Calculated properties

## ordered CrGe2Se0.5Te2.5 in #12
DFT-r2SCAN results
density of states within about 0.4 eV of the Fermi level: 0.280 states/eV per atom
spin polarisation near the Fermi level: 89.84 %
largest spin moment on one atom: 3.867 μB

## PtNi3S6 in #148, R-3 chemical order, 50% hetero-pairs
r²SCAN+rVV10 results
density of states within about 0.4 eV of the Fermi level: 0.536 states/eV per atom
energy relative to the R3 order: -1.402 meV/atom

## Sr6ZnAl in #69
DFT-r2SCAN results
density of states within about 0.4 eV of the Fermi level: 0.918 states/eV per atom

## Mg3CdPbO6 in R3m, on the lattice of Mg3CdSnO6
DFT (LDA) results
density of states within about 0.4 eV of the Fermi level: 0.414 states/eV per atom

## IrPtRh4Ni2Al8 in #44, ε_[001] = -4.5%, uniaxial
DFT-PBEsol results
density of states within about 0.4 eV of the Fermi level: 0.370 states/eV per atom
energy relative to the unstrained cell: 3.235 meV/atom
uniaxial stress, positive in tension: 0.358 GPa

## RuWMoO8 in #8, +1.5% (100) biaxial strain
DFT (LDA) results
density of states within about 0.4 eV of the Fermi level: 0.247 states/eV per atom

## ScAu2O4 in I41/a
v2-sregTM results
remark: doubtful: a missing or small moment may come from starting with too little spin, or none
density of states within about 0.4 eV of the Fermi level: 0.522 states/eV per atom

## Co2B in #140
PBEsol+SOC results
density of states within about 0.4 eV of the Fermi level: 1.061 states/eV per atom
largest spin moment on one atom: 0.996 μB
largest orbital moment on one atom, in size: 0.036 μB
measured: ordered moment 0.764 μB (for Co, saturation magnetization)

## Mg3Zr2TaZn3Sn3 in #2, P-1 chemical order, 67% hetero-pairs
DFT-HSE06 results
density of states within about 0.4 eV of the Fermi level: 0.355 states/eV per atom

## Ta5WMo6 in #71
DFT-HSE06 results
density of states within about 0.4 eV of the Fermi level: 0.516 states/eV per atom

## Hf3Sn5C4S2O2 in #6
DFT-PBEsol results
density of states within about 0.4 eV of the Fermi level: 0.179 states/eV per atom

## CoF2 in #205, tetrahedral magnetic structure
DFT (LDA) results
density of states within about 0.4 eV of the Fermi level: 1.313 states/eV per atom
largest spin moment on one atom: 2.452 μB
energy relative to the parallel start: 45.50 meV per Co atom
measured: CoF2 (rutile, P42/mnm): ordered moment 2.57 μB (powder, for Co, neutron diffraction)